[optB86b-vdW] Ni6InSn [P-6m2, no. 187]: DOS near EF (about ±0.4 eV) = 1.097 states/eV per atom
[r²SCAN] AlB2P2As [Cmc21, no. 36], B_As^0 defect, 72-atom simulation cell: computed widest band gap in the vicinity of the Fermi level = 0.477 eV, computed ε(lowest unoccupied) − ε(highest occupied) = 0.000 eV
[rev-vdW-DF2] InSe [C2/m]: incompressibility = 26 GPa [measured: bulk modulus 44 GPa (equation-of-state fit)]
[HSE] Ta5V5Si6 [Amm2, no. 38], Va_Ta^0 defect (next to 5 Si, 6 Ta and 4 V), 32-site supercell, all Δμ = 0 relative to the elemental phases (remark: doubtful: it includes the strain energy of another functional's geometry): energy of formation = 3.11 eV
[BLYP] Y4RuIr2 [R-3m, no. 166]: computed band-gap energy = 0.00 eV
[HSE] Ru2NiCuAl4 [Pmmm, no. 47]: computed band-gap energy = 0.00 eV
[GGA-PBEsol] Zr3Fe2Ir [P4/mmm, no. 123], (1 1 0) facet, film 6.8 angstroms in thickness: specific surface energy = 2.07 J m-2
[r²SCAN] In8Al [I4/mmm, no. 139], (1 0 0) facet, film 10.1 angstroms in thickness: computed band-gap energy = 0.00 eV
[TM] NbW7 [P4/mmm], Hf substituting for Nb, 1 in 4 (remark: doubtful: it includes the strain energy of another functional's geometry): substitutional energy = 0.22 eV
[r²SCAN] CaRhBi [Pnma, no. 62], (1 1 0) facet, film 7.9 angstroms in thickness: average distance from each atom to its closest neighbor = 2.741 Å, slab thickness between the outermost nuclei = 7.632 Å, minimum distance between any two atoms = 2.591 Å
[r²SCAN] CaPdSn2 [Cmcm, no. 63]: atomic volume = 23.3 Å³/atom
[HSE12] Sr2YCu3O6, slab model of the (101) surface, thickness t ≈ 11 Å (ordered-cell indices), Au substitution at the outermost Cu sites: largest on-site spin moment = 0.744 Bohr magnetons